{"compound": "nickel monoaluminide", "space_group": "#12", "system": "-2% (010) biaxial strain", "method": "SCAN", "calculated band gap [eV]": 0.00, "expt.": "unstrained NiAl (CsCl structure, Pm-3m): band gap 0 eV (metallic, no gap)"}
{"compound": "InCu2ScO4", "space_group": "#12", "system": "+3% (010) biaxial strain", "method": "rSCAN", "calculated band gap [eV]": 1.21}
{"compound": "Au2Cu2BiSb", "space_group": "I4mm", "method": "DFT (PBEsol)", "calculated band gap [eV]": 0.00}
{"compound": "Sn2Ge3SiN8", "space_group": "#8", "system": "+1% (001) biaxial strain", "method": "HSE06@PBE", "calculated band gap [eV]": 2.22}
{"compound": "wurtzite magnesia", "space_group": "#186", "system": "+5.4% shear, axes [1-100] and [0001]", "method": "HSEsol", "calculated band gap [eV]": 4.85, "expt.": "unstrained MgO (rock-salt, Fm-3m): band gap 8.0 eV (approximate value)"}
{"compound": "wurtzite aluminum nitride", "space_group": "#186", "system": "6 GPa", "method": "GW (G0W0@PBEsol)", "calculated band gap [eV]": 5.88, "expt.": "AlN (wurtzite, P63mc) at ambient pressure: band gap 6.2 eV (300 K, direct)"}
{"compound": "ScAl2N3", "space_group": "P63mc", "system": "+2.25% shear strain between [1-100] and [11-20]", "method": "DFT (r2SCAN)", "calculated band gap [eV]": 3.60}
{"compound": "CsCl-type CsAu", "space_group": "Pm-3m", "system": "at 4 GPa", "method": "DFT (PBE)", "calculated band gap [eV]": 0.69, "expt.": "CsAu (CsCl type, Pm-3m) at ambient pressure: optical gap 2.6 eV (298 K)"}
{"compound": "Nb2BiAsS4", "space_group": "#164", "method": "SCAN", "calculated band gap [eV]": 0.00}
{"compound": "SnGe2Si3N8", "space_group": "#6", "system": "uniaxial strain ∥ [001]: -1%", "method": "HSE06@PBE", "calculated band gap [eV]": 3.81}
{"compound": "Fe2CoNi", "space_group": "P4/mmm", "system": "+2% biaxial strain in the (001) plane", "method": "WC", "calculated band gap [eV]": 0.00}
{"compound": "BiSbS3", "space_group": "R3m", "system": "-3% uniaxial strain along [1-100]", "method": "vdW-DF-cx", "calculated band gap [eV]": 0.27}
{"compound": "Ga5P4As", "space_group": "Imm2", "method": "HSE06@PBE", "calculated band gap [eV]": 2.08, "expt.": "Ga5P4As (alloy, F-43m): band gap 2.2 eV (300 K)"}
{"compound": "orthorhombic LaScO3", "space_group": "Pnma", "system": "+1.5% uniaxial strain along [100]", "method": "DFT (PBE)", "calculated band gap [eV]": 4.16, "expt.": "unstrained LaScO3 (Pnma): band gap 6.0 eV (onset of optical conductivity)"}
{"compound": "PdNi4Zr", "space_group": "#216", "method": "DFT (PBEsol)", "calculated band gap [eV]": 0.00}
{"compound": "K3SbNb2O9", "space_group": "#123", "method": "DFT (LDA)", "calculated band gap [eV]": 0.49}
{"compound": "defect chalcopyrite ZnGa2S4", "space_group": "I-4", "system": "-1% biaxial strain in the (001) plane", "method": "DFT (PBE)", "calculated band gap [eV]": 2.29}
{"compound": "SnPb2Se3", "space_group": "#164", "system": "2 GPa", "method": "DFT (r2SCAN)", "remark": "doubtful: the gap is so narrow that the bands may be crossed or inverted", "calculated band gap [eV]": 0.13, "expt.": "SnPb2Se3 (alloy, Fm-3m): band gap 0.1 eV (film, doped, 2 K, infrared Landau-level magneto-spectroscopy)"}
{"compound": "ordered MgBr1.5I0.5", "space_group": "#156", "system": "under uniaxial strain of +3% in the [11-20] direction, other dimensions fixed", "method": "DFT (LDA)", "calculated band gap [eV]": 2.67}
{"compound": "V2STe2", "space_group": "P-6m2", "system": "spins alternating (0001) planes", "method": "hybrid DFT (HSE06)", "calculated band gap [eV]": 0.00}
{"compound": "SnPbCs2Cl6", "space_group": "#83", "method": "DFT (r2SCAN)", "calculated band gap [eV]": 1.68}
{"compound": "indium monosulfide", "space_group": "#12", "method": "DFT (r2SCAN)", "calculated band gap [eV]": 1.15, "expt.": "InS (orthorhombic, Pnnm): band gap 1.9 eV"}
{"compound": "rutile zinc difluoride", "space_group": "#136", "system": "uniaxial strain ∥ [001]: -1.5%", "method": "GW (G0W0@PBE)", "calculated band gap [eV]": 6.92, "expt.": "unstrained ZnF2 (P42/mnm): band gap 7.0 eV"}
{"compound": "AlAu4Ag", "space_group": "#187", "system": "same cell size and shape as AgAu4In", "method": "revTPSS", "calculated band gap [eV]": 0.00}
{"compound": "InAuAsCl", "space_group": "#156", "method": "DFT (LDA)", "calculated band gap [eV]": 0.00}
{"compound": "Ga3AlO6", "space_group": "R3", "method": "GW (G0W0@PBE)", "calculated band gap [eV]": 4.89, "expt.": "Al0.5Ga1.5O3 (alloy, monoclinic beta, C2/m): band gap 5.15 eV (film, XPS energy loss onset)"}
{"compound": "cubic potassium tetrahydroborate", "space_group": "#216", "system": "uniaxial strain ∥ [110]: +1%", "method": "HSE06@PBE", "calculated band gap [eV]": 7.44}
{"compound": "ScYSi2O7", "space_group": "#5", "method": "DFT (PBEsol)", "calculated band gap [eV]": 4.57}
{"compound": "w-boron nitride", "method": "GFN1-xTB (tight binding)", "calculated band gap [eV]": 9.66, "expt.": "BN (phase not stated): band gap 6.0 eV"}
{"compound": "MgZnO2", "space_group": "P4/mmm", "method": "revPBE+D3(BJ)", "calculated band gap [eV]": 1.63, "expt.": "Mg0.5Zn0.5O (alloy): band gap 4.5 eV (film, metastable solid solution)"}
{"compound": "tungsten dinitride", "space_group": "#194", "method": "MS2", "calculated band gap [eV]": 1.31}
{"compound": "HfNi3PtSi", "space_group": "#156", "method": "vdW-DF2", "calculated band gap [eV]": 0.00}